formula  space group  case  measured  theory  calculated band gap [eV]
aluminium monoxycarbide  R-3m  -  -  B3LYP  2.28
RbK2LaCl6  R3  -  -  r2SCANh  6.68
lanthanum orthoniobate  C2/m  -  LaNbO4 (monoclinic fergusonite, C2/c): band gap 4.35 eV (powder, UV-vis diffuse reflectance)  DFT-PBEsol  3.22
NbTiSi2  Pmn21  -  -  LAK  0.00
TaAl2  P4/mmm  -  -  DFT-HSE06  0.00
MgCaSe2  R3m  -  -  GAM  2.40
MgTe  F-43m  +2.4% biaxial strain in the (001) plane  unstrained MgTe (F-43m): band gap 3.5 eV (quoted in the Experimental column of Table 1)  DFT-HSE06  3.08
Rb2YbCl4  I4/mmm  -  -  DFT-r2SCAN  0.55
CaSc2TiO6  R3  -  -  evGW@r2SCAN  6.88
ScInAl2N4  R-3m  (0001) biaxial strain, ε_∥ = -3.6%, ε_⊥ = 0  -  DFT-HSE06  2.44
WPtAu  I4mm  on the lattice of WPtNi  -  DFT-r2SCAN  0.00
strontium silicofluoride  R-3  in the CaSiF6 lattice  -  vdW-DF3-opt1  7.67
Sn3Si5  I-42m  -  -  r2SCAN+rVV10  0.67
scandium oxysulphide  P-3m1  uniaxial strain ε = -3% along [0001]  -  GW (G₀W₀@PBEsol)  4.09
InAl5Sb6  P3m1  -  -  M06-HF  5.38
B2PAs  Pmc21  -1.2% (001) biaxial strain  -  DFT-PBEsol  0.75
CuAl3P2Te2  P-4m2  -  -  DFT-r2SCAN  0.84
Cs3KAu2AsP  Pm  +1% (001) biaxial strain  -  DD-r2SCANH  1.82
TiMo  Cmme  -  -  rSCAN  0.00
Ti2Ni3Al  P4/mmm  on the lattice of Ti2Ru3Al  -  BLYP  0.00
ScAlN2  P3m1  -2.4% (0001) biaxial strain  -  WC  2.88
calcium wolframate  I41/a  [110]–[001] shear strain: +2.25%  -  HISS  6.70
burnt lime  -  -  band gap 7.0 eV (NaCl type, approximate value)  N12  3.65
SrLa2S2F4  I4/mmm  -1% (001) biaxial strain  -  DFT-HSE06  2.64